Simulation summary

DFT-HSE06 run on BiCaTe3 (#12) (remark: doubtful: it relaxed to a cell whose proportions differ from the given one's by over 8%; without LO-TO splitting) finished: maximum zone-center phonon frequency (no LO-TO splitting) = 156 1/cm
PET-OMAD-S (machine-learned potential) run on SrZn5 (P6/mmm) (remark: without LO-TO splitting) finished: maximum zone-center phonon frequency (no LO-TO splitting) = 206 1/cm
DFT-PBEsol run on Ba2LuO6P (#225), +0.8% biaxial strain in the (001) plane (remark: without LO-TO splitting) finished: maximum zone-center phonon frequency (no LO-TO splitting) = 741 1/cm
DFT-r2SCAN run on CdHgTe4Zn2 (#8), +2% uniaxial strain along [100], other dimensions held (remark: without LO-TO splitting) finished: maximum zone-center phonon frequency (no LO-TO splitting) = 167 1/cm
rVV10 run on ClSbTe (#12), on the lattice of SbSeCl (remark: without LO-TO splitting) finished: maximum zone-center phonon frequency (no LO-TO splitting) = 185 1/cm
DFT-r2SCAN run on LaLuO3 (Pnma) (remark: without LO-TO splitting) finished: maximum zone-center phonon frequency (no LO-TO splitting) = 634 1/cm
DFT-PBEsol run on Ag2GeMgS2Te2 (#42) (remark: without LO-TO splitting) finished: maximum zone-center phonon frequency (no LO-TO splitting) = 314 1/cm
PET-MAD-S 1.6 (machine-learned potential) run on Ga5AlSb5As (P3m1) (remark: without LO-TO splitting) finished: maximum zone-center phonon frequency (no LO-TO splitting) = 335 1/cm
PET-OMAD-S (machine-learned potential) run on InNi2Ta (#225) (remark: without LO-TO splitting) finished: maximum zone-center phonon frequency (no LO-TO splitting) = 200 1/cm
rev-vdW-DF2 run on HNaSe (#38) (remark: without LO-TO splitting) finished: maximum zone-center phonon frequency (no LO-TO splitting) = 2220 1/cm
DFT-PBEsol run on NiAs-type AlAs (P63/mmc), +1.2% biaxial strain in the (0001) plane (remark: without LO-TO splitting) finished: maximum zone-center phonon frequency (no LO-TO splitting) = 399 1/cm [experiment: unstrained AlAs (zinc blende, F-43m): highest zone-centre phonon 363 cm⁻¹ (Raman)]
rVV10 run on NbSe6Ti2 (#148) (remark: without LO-TO splitting) finished: maximum zone-center phonon frequency (no LO-TO splitting) = 287 1/cm
DFT-r2SCAN run on Mg2Hg4TeSSe4 (C2/m) (remark: without LO-TO splitting) finished: maximum zone-center phonon frequency (no LO-TO splitting) = 271 1/cm
r2SCAN+D3(BJ)-ATM run on Cd2MgS3 (#164) (remark: without LO-TO splitting) finished: maximum zone-center phonon frequency (no LO-TO splitting) = 328 1/cm
MACE-MPA-0 (machine-learned potential) run on NbO8Zr3 (#215) (remark: without LO-TO splitting) finished: maximum zone-center phonon frequency (no LO-TO splitting) = 682 1/cm
DFT-PBEsol run on BGa2InP4 (#6) (remark: without LO-TO splitting) finished: maximum zone-center phonon frequency (no LO-TO splitting) = 626 1/cm